How well do first-principles methods describe zinc-blende ZnTe?

Volume: calculated: HISS 28.48 Å³/atom; r²SCAN+D3(BJ) 27.8 Å³/atom; revPBE+D3(BJ) 27.74 Å³/atom; vdW-DF2 32.21 Å³/atom; PBE0 28.96 Å³/atom; rMS-RPBEl 29.16 Å³/atom; GGA-PBEsol 27.92 Å³/atom; PET-MAD-S 1.6 (machine-learned potential) 28.52 Å³/atom; HSE 29.01 Å³/atom; GGA-PBE 29.5 Å³/atom; PW91 29.23 Å³/atom; AFQMC on the volume (with the RPA's size correction) 28.49 Å³/atom; SevenNet-l3i5+D3(BJ) (machine-learned potential) 28.32 Å³/atom; revPBE+D3 27.74 Å³/atom | lab: 28.08 Å³/atom (diffraction); 28.22 Å³/atom (diffraction)
C12: calculated: PBEsol+D3(BJ)-ATM 44.89 GPa; BLYP 26.2 GPa; HSE 36.5 GPa; HSEsol 40.9 GPa; AM05 36.4 GPa; PET-MAD-S 1.6+D3(BJ) (machine-learned potential) 39.66 GPa; DFT-LDA 44.23 GPa; r²SCAN+D4 40.5 GPa; PET-MAD-S 1.6 (machine-learned potential) 36.83 GPa; r²SCAN+rVV10 41.4 GPa; PBE+D3(BJ) 39.39 GPa; r²SCAN 38.86 GPa; revPBE 29.6 GPa; PBE0 37.2 GPa | lab: 40.78 GPa (cubic, single crystal, 298 K); 40.8 GPa (zincblende, 298 K); 42.3 GPa
Bulk modulus: calculated: PET-OMAD-S (machine-learned potential) 49.08 GPa; HSEsol 52.1 GPa; r²SCAN 50 GPa; DFT-LDA 55.54 GPa; vdW-DF2 34.8 GPa; optB88-vdW 44.8 GPa; PBEsol+U 50.66 GPa; HSE 47.2 GPa; AM05 47.1 GPa; MS2 49.8 GPa; rVV10 43.8 GPa; PBE0 48 GPa; GGA-PBE 43.58 GPa; GGA-PBEsol 50.95 GPa | lab: 51 GPa (zincblende)